Simulation summary

Formula	Space group	System	observed	Functional	Theoretical electronic band gap [eV]
CaSrF4	P4/mmm, no. 123	-	-	HSE03	8.83
MoSe2	-	sheet	-	DFT (PBE)	1.59
AuRbS	Cmcm, no. 63	(100) surface, thickness t = 13.2 Å	-	DFT (PBEsol)	1.85
NbLuO4	P2/c, no. 13	(001) surface, thickness t = 5.2 Å	-	HSE06@PBE	5.98
AgInS2	Pna21	-	band gap 1.98 eV (300 K, polarized electroreflectance)	HSE06@PBE	1.59
Sn4CuAu3	C2/m, no. 12	(100) surface, thickness t = 5.4 Å	-	revPBE+D3(BJ)	0.00
Au2AgLi	F222, no. 22	-	-	DFT (PBEsol)	0.00
Ta2ScYO8	P2, no. 3	-	-	DFT (PBE)	4.20
CsCl	-	(110) film, ~14 Å thick, outermost Cl replaced by I	-	DFT (PBE)	3.21
GeSi2C2Sn	P3m1, no. 156	-	-	PBE+D3	0.00
WSSe	R3m, no. 160	sheet, number of layers: 2	WSSe (R3m): optical gap 1.84 eV (film, 1 layer, photoluminescence band centre)	HSE06@PBE	1.56
In3PAs2	I-4m2, no. 119	(100) surface, thickness t = 8.5 Å	bulk In3PAs2 (alloy, F-43m): band gap 0.7 eV (0 K, transmission edge and photoluminescence)	rev-vdW-DF2	0.87
Ga3AlN4	Pm-3m, no. 221	-	Al0.25Ga0.75N (alloy): optical gap 4.2 eV (film, nanostructure, 10 K, approximate absorption edge, waveguide layer in GaN quantum dot heterostructure, photoluminescence excitation)	GW (G0W0@PBEsol)	2.04
TaYO4	P2/c, no. 13	-	optical gap 5.1 eV (at an unstated temperature, from absorption and luminescence, on a powder)	DFT (LDA)	4.01
Ga3In2P5	Cm, no. 8	(010) surface, thickness t = 8.0 Å	Ga0.6In0.4P (alloy, F-43m): optical gap 1.85 eV (continuous film 3-3.5 nm thick on GaP(111), ion-implanted and annealed, light absorption edge extrapolation)	HSE06@PBE	2.02
VSi2	Fddd	-	VSi2 (P6222): band gap 0 eV (a metal, no gap)	DFT (PBE)	0.00
BP	-	sheet	-	hybrid DFT (HSE06)	1.34
GaAuMg2Li4	R3m, no. 160	-	-	WC	0.00
2H-ZnS	-	(10-10) surface, thickness t = 9.8 Å	bulk ZnS (2H, P63mc): band gap 3.91 eV (2 K, gap at Gamma)	DFT (PBEsol)	2.28
Li4NH	I41/a, no. 88	-	-	B3LYP	3.55
Ga6TeSe5	Cm, no. 8	sheet, number of layers: 1	-	HSE06@PBE	2.62
Sc6B2TlSn	Fm-3m, no. 225	-	-	DFT (r2SCAN)	0.00
LaSO	Cmce, no. 64	(110) surface, thickness t = 5.4 Å	bulk LaSO (Cmce): band gap 2.56 eV (powder, diffuse reflectance)	HSE06@PBE	3.24
VMoNi4	C2/m	(110) surface, 9.8 Å film	-	DFT (r2SCAN)	0.00
SiSn	Imm2, no. 44	(010) surface, film thickness: 11.1 Å, termination: H	-	DFT (r2SCAN)	0.93
ZrBaO3	I4/mcm, no. 140	(100) surface, thickness t = 9.0 Å	bulk ZrBaO3 (perovskite, Pm-3m): band gap 5.0 eV (powder, optical spectroscopy)	r²SCAN+D3(BJ)-ATM	4.08
Zn3MgO4	Cm, no. 8	-	Mg0.25Zn0.75O (alloy, wurtzite, P63mc): band gap 3.8 eV (film, 300 K, optical absorption)	PBE+D3	1.30
SnPbGe2Si2	P1	-	-	DFT (PBEsol)	0.00
KF	Fm-3m	(001) surface, 10.8 Å film	bulk KF (rocksalt, Fm-3m): band gap 10.7 eV	DFT (PBE)	5.14
CaHgSb	P-62m	-	-	DFT (PBEsol)	0.00
Zn2MgS3	Cm, no. 8	(010) surface, thickness t = 5.7 Å	-	DFT (LDA)	2.51
Al2PSb	P3m1, no. 156	(11-20) surface, thickness t = 14.3 Å	-	DFT (r2SCAN)	1.00